First-principles data

In₃Al₃N₄P₂ (P3m1, No. 156) / MS2 / electronic DOS in a window of about ±0.4 eV centered on the Fermi energy: 0.070 states/eV per atom
PbCo₂ZrO₆ (P4/mmm, No. 123) / DFT-PBEsol (remark: doubtful) / DOS spin polarization near E_F: -25.64 % / largest atomic spin magnetic moment: 0.193 μB
Mg₂CuZnO₄ (P4mm, No. 99), on the lattice of Mg2CdZnO4 / DFT-PBE / ⟨d_NN⟩: 2.207 angstrom / mean distance d_avg of the 6 nearest atoms from the Cu site: 2.224 angstrom
Cs2AuTlI6 (P4/mmm), at 2 GPa / PET-OMAD-S (machine-learned potential) / atomic volume: 38.1 Å^3/atom
Heusler ZrCu₂Al (Fm3̄m, No. 225) / DFT-PBE / ρ: 6.666 g/cm3 / ⟨d_NN⟩: 2.707 angstrom / unit-cell edge length a: 6.252 angstrom / mean distance d_avg of the 8 nearest atoms from the Al site: 2.707 angstrom [measured: a = 6.216 Å]
Bi₂Sb₄Se₆Te₃, ultrathin sheet / DFT-PBE / IP: 5.58 eV
CoNiF4 (Cmmm) / DFT-PBE / B_0: 105 GPa
NbAu (P4/mmm, No. 123) / DFT-PBEsol / electronic DOS in a window of about ±0.2 eV centered on the Fermi energy: 0.986 states/eV per atom / mean Fermi velocity ⟨v_F⟩: 5.152 10⁵ m/s
CaHfAs₂ (R3̄m, No. 166), -1% biaxial strain in the (0001) plane / DFT-PBEsol / atomic volume: 21.7 Å^3/atom
WMo3Te8 (Pm), +1% biaxial strain in the (001) plane / PBE+D3(BJ) / maximum distance from W to its first-shell neighbors: 2.891 angstrom / out-of-plane strain normal to (001): -0.927 %
ordered AlP₀.₂₅As₀.₇₅ (P4̄m2, No. 115) / GFN1-xTB (tight binding) / atomic volume: 21.6 Å^3/atom
BaSrHfTiO6 (P4/nmm) / DFT-PBEsol / Hill-averaged shear modulus G_H: 109.4 GPa / Young's modulus E in the Hill approximation: 271.3 GPa / elastic tensor component C11: 314.6 GPa / elastic tensor component C12: 116.0 GPa / elastic tensor component C13: 89.59 GPa
Cs₂LiInCl₆ (R3̄m, No. 166), +1.6% biaxial strain in the (0001) plane, other dimensions held / DFT-r2SCAN / calculated VBM–CBM gap: 3.95 eV
ordered HfSe₀.₅Te₁.₅ (P3m1, No. 156) / optB88-vdW (remark: doubtful: it includes the strain energy of another functional's geometry) / formation energy per atom: -0.82 eV atom⁻¹
Hf₃P₂Se₂S (Amm2, No. 38), at 6 GPa / PET-OMat-S (machine-learned potential) / atomic volume: 19.3 Å^3/atom
MgCdZn₂S₄ (Pm, No. 6) / PET-MAD-S 1.6 (machine-learned potential) / formation energy per atom: -1.13 eV atom⁻¹
PtTe2 (P-3m1) / rev-vdW-DF2 (remark: without LO-TO splitting) / highest-frequency Γ mode without LO–TO splitting: 164 1/cm
BiSbS₂I₂ (Pmn2₁, No. 31), +1.5% uniaxial strain along [100] / PBE+D3(BJ) / total energy per atom referenced to zero strain: 0.956 meV per atom / tension-positive uniaxial stress: 0.693 GPa
FeCoPdNi (Pmmm, No. 47), -3% biaxial strain in the (100) plane / DFT-PBEsol / maximum distance from Ni to its first-shell neighbors: 2.570 angstrom / out-of-plane strain normal to (100): 3.582 %
SnCSi₂O₈ (C2, No. 5), at 6 GPa / DFT-PBE / effective mass of electrons: 0.59 m_0
CsInOS (Pmm2, No. 25) / DFT-PBE / effective mass of electrons: 0.29 m_0
WSiGe (P3₂12, No. 153) / r2SCAN+D3(BJ)-ATM / atomic volume: 14.1 Å^3/atom
hexagonal-diamond Ge / SevenNet-l3i5 (machine-learned potential) / B_0: 56 GPa [measured: Ge (Fd-3m): bulk modulus = 77.8 GPa]
4H-Ag (P63/mmc) / EAM (force field) / elastic tensor component C44: 23.44 GPa / Hill-averaged Poisson ratio: 0.369 / speed of sound (longitudinal, polycrystalline): 3.711 km s⁻¹ / polycrystalline shear wave velocity: 1.689 km s⁻¹ / Debye characteristic temperature from elastic data: 219.8 K [measured: Ag (3-layer polytype, Fm-3m): Debye temperature = 215 K (calorimetric, fitted where Cm = half of 3R); Ag (Fm-3m): transverse speed of sound = 1590 m/s (from measured elastic properties); Ag (fcc, Fm-3m): Poisson's ratio = 0.37 (298 K); Ag (phase not stated): longitudinal speed of sound = 3.65 km/s (bulk (plate) velocity)]
Ba₂ZnBi₂ (Ibam, No. 72) / PBE+D3 / calculated VBM–CBM gap: 0.00 eV
Sc₃Al₂InN₆ (P1̄, No. 2), P-1 order with 36% unlike pairs / DFT-r2SCAN / formation energy per atom: -1.47 eV atom⁻¹
Sr₂MoReO₆ (Fm3̄m, No. 225) / DFT-PBEsol / electronic DOS in a window of about ±0.2 eV centered on the Fermi energy: 0.340 states/eV per atom
Pb₁₁Bi (Pmm2, No. 25), +0.8% uniaxial strain along [001] / DFT-PBEsol (remark: doubtful: the k-mesh, or the interpolation on it, may be too coarse) / unit-cell edge length a: 3.466 angstrom / cell parameter along the b axis: 17.08 angstrom / c: 6.061 angstrom / ⟨d_NN⟩: 3.460 angstrom / shortest Bi–neighbor distance in the first coordination shell: 3.466 angstrom / maximum distance from Bi to its first-shell neighbors: 3.576 angstrom
Rb₂AgInBr₆ (Fm3̄m, No. 225), +1.2% biaxial strain in the (001) plane / PBE+D4 (remark: doubtful: the gap is so narrow that the bands may be crossed or inverted) / calculated VBM–CBM gap: 0.13 eV
NbMoN₂ (Imm2, No. 44), +1.5% biaxial strain in the (001) plane / r2SCAN+rVV10 / electronic DOS in a window of about ±0.2 eV centered on the Fermi energy: 0.363 states/eV per atom
InAlS₃ (Cm, No. 8), -1% uniaxial strain along [010] / CHGNet 0.3.0+D3(BJ) (machine-learned potential) / atomic volume: 20.2 Å^3/atom
PtNiSi (F4̄3m, No. 216) / DFT-PBE / unit-cell edge length a: 5.617 angstrom / ρ: 10.57 g/cm3 / ⟨d_NN⟩: 2.432 angstrom / shortest Si–neighbor distance in the first coordination shell: 2.432 angstrom / maximum distance from Si to its first-shell neighbors: 2.432 angstrom